DFT results

wurtzite aluminium arsenide (P6_3mc), at p = 4 GPa by DFT-HSE06 -> computed smallest valence-to-conduction band gap at the same k-point 2.719 eV [measured: AlAs (F-43m) at ambient pressure: smallest direct gap = 3.0 eV (approximate)]
ordered Sc0.2In0.6Ga0.2N (R3m), -0.75% (0001) biaxial strain by DFT-HSE06 -> computed smallest valence-to-conduction band gap at the same k-point 1.464 eV, strain energy 1.577 meV atom⁻¹, average in-plane stress (tensile positive) -2.356 GPa
wurtzite BeTe (P63mc) by DD-RSH-CAM -> computed smallest valence-to-conduction band gap at the same k-point 3.684 eV [measured: BeTe (F-43m): smallest direct gap = 4.2 eV]
KLa2NbO6 (potassium lanthanum niobium oxide) (C2/m), +1.5% (010) biaxial strain by evGW0@r²SCAN -> computed smallest valence-to-conduction band gap at the same k-point 5.875 eV
LiAuH2 (lithium gold hydride) (R-3m) by DFT-PBEsol -> computed smallest valence-to-conduction band gap at the same k-point 0.449 eV
Cd5PbS4Se2 (P3m1) by rev-vdW-DF2 -> computed smallest valence-to-conduction band gap at the same k-point 0.804 eV
Sn2P2Te5 (P-3m1) by DFT-PBEsol (remark: doubtful: the gap is so narrow that the bands may be crossed or inverted) -> computed smallest valence-to-conduction band gap at the same k-point 0.114 eV
SnZn4Se5 (tin zinc selenide) (Imm2), +0.5% (001) biaxial strain by DD-RSH-CAM -> computed smallest valence-to-conduction band gap at the same k-point 1.887 eV
Ga5As3Se3 (Pmm2) by GLLB-SC -> computed smallest valence-to-conduction band gap at the same k-point 1.334 eV [measured: Ga2.5As1.5Se1.5 (alloy, sphalerite, F-43m): band gap = 1.6 eV (conductivity and Hall vs temperature)]
Ag2TlPO4 (I-42m), at the lattice parameters of Na2TlPO4 by DFT-HSE06 -> computed smallest valence-to-conduction band gap at the same k-point 3.419 eV
In2Al3P5 (I-4m2) by r²SCAN0 -> computed smallest valence-to-conduction band gap at the same k-point 3.279 eV
Cu2HgGeS2Te2 (C2), +2% (010) biaxial strain by DFT-HSE06 -> computed smallest valence-to-conduction band gap at the same k-point 0.697 eV, strain energy 3.970 meV atom⁻¹, average in-plane stress (tensile positive) 1.299 GPa
InAl2PAs2 (I-4m2) by HSE06@PBE -> computed smallest valence-to-conduction band gap at the same k-point 1.972 eV
ordered In0.8Ga0.2P0.8Sb0.2 (Imm2), at p = 4.5 GPa by DFT-HSE06 -> computed smallest valence-to-conduction band gap at the same k-point 1.093 eV
BeZn2STe2 (P6_3mc), +1.5% (11-20) biaxial strain by PBEsol+D3(BJ) -> computed smallest valence-to-conduction band gap at the same k-point 0.302 eV
PbO (P63mc) by rev-vdW-DF2 -> computed smallest valence-to-conduction band gap at the same k-point 1.867 eV [measured: PbO (P4/nmm): smallest direct gap = 2.84 eV (300 K, optical absorption)]